Simulation summary

[revPBE] cobalt(II) selenide (P6₃/mmc, No. 194): atomic volume = 15 Å³/atom [experimental value: volume 15.12 Å³/atom (diffraction)]
[LDA] Ga₅P₂As₂Sb (R3m, No. 160): atomic volume = 22 Å³/atom
[GGA-PBEsol] ScGa₃N₄ (Pm-3m, No. 221), +0.5% biaxial strain in the (110) plane: atomic volume = 10 Å³/atom
[PBEsol+D3(BJ)+U] CdZnSSe (P3m1, No. 156), -2.25% biaxial strain in the (0001) plane: atomic volume = 22 Å³/atom
[GGA-PBEsol] trirutile magnesium tantalate, +1.6% uniaxial strain along [001]: atomic volume = 11 Å³/atom [experimental value: unstrained MgTa2O6 (P42/mnm): volume 11.38 Å³/atom (diffraction)]
[LDA] gamma-Ge3N4 (Fd-3m): atomic volume = 10 Å³/atom
[PBE+D3] CdZnSe2 (P3m1): atomic volume = 26 Å³/atom
[rSCAN] Pt₃Pd₃GeSi₂ (Amm2, No. 38), +2.4% biaxial strain in the (001) plane: atomic volume = 15 Å³/atom
[PET-OMat-S+D3(BJ) (machine-learned potential)] GeSi₄C₅ (I-4m2, No. 119), -1.2% uniaxial strain along [110]: atomic volume = 11 Å³/atom
[SevenNet-l3i5 (machine-learned potential)] bismuth (Fm-3m, No. 225): atomic volume = 32 Å³/atom [experimental value: Bi (R-3m): volume 35.38 Å³/atom (diffraction)]
[r²SCAN+rVV10] PbSnSSe (P-6m2): atomic volume = 36 Å³/atom
[GGA-PBE] Ti₂N₂O (Cmc2₁, No. 36): atomic volume = 17 Å³/atom
[GGA-PBEsol] InCuSnBi (P3m1, No. 156): atomic volume = 24 Å³/atom
[GGA-PBEsol] TaNbCN (P6₃mc, No. 186), +0.8% biaxial strain in the (0001) plane: atomic volume = 11 Å³/atom
[PET-MAD-S 1.6+D3(BJ) (machine-learned potential)] WMoS₂Se₂ (P-3m1, No. 164), +1% uniaxial strain along [1-100]: atomic volume = 19 Å³/atom
[MACE-MPA-0+D3(BJ) (machine-learned potential)] InGa₅Se₄S₂ (Cm, No. 8): atomic volume = 25 Å³/atom